Computed values

Within DFT (r2SCAN), orthorhombic perovskite TbRhO3 is found to have an ε_s of 17.0.

MAX-phase Ti2GaN was studied in DFT (r2SCAN), where its rate of change of the top mode's frequency with pressure equals 4.4 cm-1/GPa, its mode Grüneisen parameter of the highest-frequency phonon equals 1.27, its lowest mode Grüneisen parameter γ_i, excluding modes below 50 cm-1 equals 1.1 and its elastic bulk modulus equals 172 GPa. Measurements on it find a bulk modulus of 189 GPa (powder, synchrotron XRD in a diamond anvil cell to 50 GPa).

Within HSE06 with spin–orbit coupling, conduction-band electrons in Ca3 Mg1 O4 [No. 65] is found to have an absolute Seebeck coefficient S(T = 300 K) at doping level N = 1e+18 cm⁻³ of -462 uV/K, an absolute Seebeck coefficient S(T = 300 K) at doping level N = 1e+19 cm⁻³ of -271 uV/K, an absolute Seebeck coefficient S(T = 300 K) at doping level N = 1e+20 cm⁻³ of -121 uV/K and an absolute Seebeck coefficient S(T = 300 K) at doping level N = 1e+21 cm⁻³ of -45 uV/K.

Within DFT (r2SCAN), MgHfNi2Bi2 [I-42d] (at 600 K) is found to have a κ_lat of 3.5 W/m·K, a lattice thermal conductivity κ_l in the absence of isotopic disorder of 3.5 W/m·K, a lattice thermal conductivity of a polycrystal with 100 nm grains of 2.5 W/m·K, a lattice thermal diffusivity of 1.7 mm²/s, a C_V per unit volume of 2.06 MJ/(m³ K) and a C_v-weighted anharmonic phonon linewidth as % of frequency of 2.0.

Within DFT (r2SCAN), O24 P6 Sn3 W1 [No. 146] is found to have a specific heat c_v at 298 K of 0.489 kJ/(kg K).

NaCaMn2(HPO4)2(PO4) [C2/c] was studied in r²SCAN+U, where its r.m.s. amplitude of vibration of sodium parallel to the a axis at 298 K equals 0.149 Å, its rms displacement u_rms of Na along [010] at T = 298 K equals 0.165 Å, its Na c-axis RMS displacement at 298 K equals 0.134 Å, its r.m.s. amplitude of vibration of calcium parallel to the a axis at 298 K equals 0.079 Å, its rms displacement u_rms of Ca along [010] at T = 298 K equals 0.088 Å and its Ca c-axis RMS displacement at 298 K equals 0.101 Å.

Within hybrid DFT (HSE06), NH4NiGa2(PO4)3·2H2O [No. 15] is found to have a high-frequency dielectric constant of 2.57, an index of refraction (n) of 1.60, a refractive index anisotropy (Δn) of 0.034, a reflectivity below the band gap of 0.054 and an electronic polarisability of 23.4 Å³ per formula unit.

Within DFT (r2SCAN), Ca(OH)2 [P21/c] (remark: without LO-TO splitting) is found to have a highest Γ-point phonon frequency of 3740 cm-1. Measurements on Ca(OH)2 (P-3m1) find a highest zone-centre phonon of 3620 cm⁻¹ (Raman spectroscopy).

Within r²SCAN+rVV10, C8H16Ba2O14 [No. 2] is found to have an averaged Ba self-IFC of 107 N/m, an averaged H self-IFC of 254 N/m, an averaged C self-IFC of 800 N/m and an averaged O self-IFC of 462 N/m.

Within DFT (r2SCAN), Ni3In2Se2 [R-3m] is found to have a phonon cutoff energy of 42 meV.

Within DFT (r2SCAN), the Zr 3d core level of P2 S6 Zr1 [No. 84] (reference: zirconium, in space group 194) is found to have a core-level binding energy referenced to the VBM of 180.51 eV, a XPS chemical shift of 1.71 eV, a core-level shift excluding final-state screening of 0.79 eV and a BE shift due to core-hole screening of 0.91 eV.

Within DFT (r2SCAN), Ba4AgCuO6 [Cmcm] (at 300 K) is found to have a cubic anharmonic force as a percentage of the harmonic force at classical thermal displacements of 19, a four-phonon scattering as a percentage of all scattering of heat-carrying phonons of 6 and a 100 × κ_C/(κ_P + κ_C) of 9.